Computed values

| crystal | symmetry | case | measured | method | remark | result |
|---|---|---|---|---|---|---|
| Cd3BN3 | #123 | +1% uniaxial strain along [100] | - | r2SCAN meta-GGA | - | volume 13.5 Å³ per atom |
| LaAgOS | #156 | - | - | DFT (PBEsol) | doubtful: it includes the strain energy of another functional's geometry | formation energy -1.74 eV per atom |
| YSc3Ga3N7 | R3m | on the lattice of YSc3In3N7 | - | SCAN | - | mean electron effective mass 0.42 electron masses |
| TiSe2 | - | sheet, -2% biaxial strain in its plane | - | LDA (VWN)+SOC | - | density of states within about 0.2 eV of the Fermi level 0.337 states/eV per atom |
| La5Pb3Br | #193 | - | - | r2SCAN meta-GGA | - | density of states within about 0.4 eV of the Fermi level 0.748 states/eV per atom |
| ScIn3B3 | R3m | +3% biaxial strain in the (0001) plane | - | r2SCAN meta-GGA | - | calculated band gap 0.00 eV |
| marshite (CuI) | - | - | band gap = 3.12 eV | B3LYP | - | calculated smallest direct gap 3.259 eV |
| Pb3SiS8 | #166 | - | - | DFT-LDA | - | volume 23.2 Å³ per atom |
| Ta2W2Se7Te | #1 | +2.4% uniaxial strain along [001] | - | r2SCAN+D3(BJ) | - | volume 22.2 Å³ per atom |
| zinc-blende MgO | - | - | MgO (Fm-3m): volume = 9.35 Å³/atom (300 K, diffraction) | DFT (PBE) | - | volume 12.3 Å³ per atom |
| AuO2 | #63 | - | - | SevenNet-0 (machine-learned potential) | doubtful: it includes the strain energy of another functional's geometry | formation energy 0.19 eV per atom |
| TaN | #186 | - | TaN (phase not stated): formation enthalpy = -58.2 kcal/mol (298 K) | DFT (PBE) | doubtful: it includes the strain energy of another functional's geometry | formation energy -0.73 eV per atom |
| Sc2Ti2O7 | #227 | on the lattice of Yb2Ti2O7 | - | DFT (PBEsol) | - | mean distance to the nearest neighbour 2.009 Å; mean distance from the Sc site to its 8 nearest neighbours 2.337 Å |
| CoNiSi2 | #123 | -2.4% biaxial strain in the (100) plane | - | DFT-LDA | - | density of states within about 0.2 eV of the Fermi level 0.524 states/eV per atom; energy relative to the unstrained cell 4.149 meV/atom; mean in-plane stress, positive in tension -2.113 GPa |
| LaYO3 | #164 | +3.6% biaxial strain in the (0001) plane | - | HSE06@PBE | - | calculated band gap 5.25 eV |
| AlTaO4 | #60 | -3% biaxial strain in the (100) plane, other dimensions held | - | DFT (PBE) | - | mean distance to the nearest neighbour 1.861 Å; shortest distance from Al to its first shell of neighbours 1.843 Å; longest distance from Al to its first shell of neighbours 1.888 Å |
| CaCuOS | #47 | - | - | DFT (PBEsol) | - | mean Fermi velocity 6.113 10⁵ m/s |
| ZnGeO2 | #36 | - | - | HSE06@PBE | - | calculated band gap 2.42 eV |
| GeSi11 | #8 | +2.4% biaxial strain in the (001) plane | - | DFT (PBE) | - | volume 21.5 Å³ per atom |
| WReS4 | #6 | - | - | PBE+rVV10L | - | density of states within about 0.4 eV of the Fermi level 0.299 states/eV per atom |
| K2Ca2AsP | #99 | - | - | DFT (PBE) | - | static dielectric constant 16.5 |
| HfNbS4 | P-4m2 | - | - | DFT (PBE) | - | formation energy -1.00 eV per atom |
| Hf3Zr2S5Te5 | #156 | +1.5% biaxial strain in the (0001) plane, other dimensions held | - | PBE+D3(BJ) | doubtful | density of states within about 0.4 eV of the Fermi level 0.232 states/eV per atom |
| Re2SSe3 | - | sheet | - | r2SCAN meta-GGA | - | density of states within about 0.2 eV of the Fermi level 0.229 states/eV per atom |
| ZrNbC2 | Pmmn | - | - | MACE-MPA-0 (machine-learned potential) | without LO-TO splitting | highest zone-center phonon frequency 639 cm⁻¹ |
| Pt5SSe6Te3 | #156 | +1% biaxial strain in the (0001) plane | - | r2SCAN+D3(BJ) | - | lattice constant a 3.846 Å; density 9.570 g/cm³; mean distance to the nearest neighbour 2.565 Å; shortest distance from Pt to its first shell of neighbours 2.480 Å; longest distance from Pt to its first shell of neighbours 2.657 Å |
| β-Zn2P2O7 | #12 | - | Zn2P2O7 (C2/c): formation enthalpy = -600 kcal/mol (single crystal, 298.15 K) | DFT (PBE) | - | formation energy -1.94 eV per atom |
| Ruddlesden-Popper Sr2HfO4 | I4/mmm | +1.6% biaxial strain in the (100) plane, other dimensions held | - | MACE-MPA-0 (machine-learned potential) | - | energy relative to the unstrained cell 7.280 meV/atom; mean in-plane stress, positive in tension 4.501 GPa |
| Bi2Te3 | #166 | - | volume = 33.87 Å³/atom (diffraction) | PBE+D3(BJ) | - | volume 33.6 Å³ per atom |
| LuScO3 | #160 | -1.5% uniaxial strain along [0001] | - | revPBE | - | calculated smallest direct gap 3.425 eV |
| TiTaN | Cmmm | on the lattice of TiMoN | - | r2SCAN meta-GGA | - | density of states within about 0.2 eV of the Fermi level 0.491 states/eV per atom |
| SnSi2Ge3 | #44 | -3% uniaxial strain along [010], other dimensions held | - | SevenNet-l3i5 (machine-learned potential) | - | lowest optical phonon at the zone centre (negative if imaginary) 72.87 cm⁻¹ |